First-principles data

Within MACE-MPA-0 (machine-learned potential), LaO2 in C2/m is found to have a volume of 15.6 A^3/atom.

In the lab, unstrained SnTa2O6 (Cc) shows a volume of 12.85 Å³/atom (diffraction). Within r2SCAN+D3(BJ)-ATM, SnTa2O6 in C2/c, monoclinic (uniaxially strained by +1% along [010]) is found to have a volume of 12.9 A^3/atom.

Within r2SCAN+rVV10, SnSi4C3Ge2 in Imm2, orthorhombic is found to have a volume of 16.0 A^3/atom.

Within DFT-PBEsol, PtZr7Si8 in Cm, monoclinic is found to have a volume of 17.1 A^3/atom.

Ni3AuSn2Sb in Cm was studied in DFT-r2SCAN, where its volume equals 17.3 A^3/atom.

Within DFT-r2SCAN, AlPd2Pt in Fmmm, orthorhombic is found to have a volume of 14.7 A^3/atom.

Within rVV10, CTe2 in P-3m1, trigonal is found to have a volume of 22.2 A^3/atom.

When Ni5La (P6/mmm) is measured, the volume is 14.42 Å³/atom (diffraction). CaCu5-type Ni5La was studied in PET-OMat-S (machine-learned potential), where its volume equals 14.2 A^3/atom.

Within r2SCAN+D3(BJ), C6H12S2 in P-1, triclinic is found to have a volume of 9.9 A^3/atom.

Within DFT-PBEsol, ordered Cd0.6Zn0.4Te in I-4m2, tetragonal is found to have a volume of 31.6 A^3/atom.

Mn2BaNP in Cmcm, orthorhombic (7.5 GPa) was studied in DFT-PBEsol (remark: not the ground state), where its volume equals 13.8 A^3/atom.

SnGaPt6 in Fm-3m, cubic (3 GPa) was studied in DFT-PBEsol, where its volume equals 15.2 A^3/atom.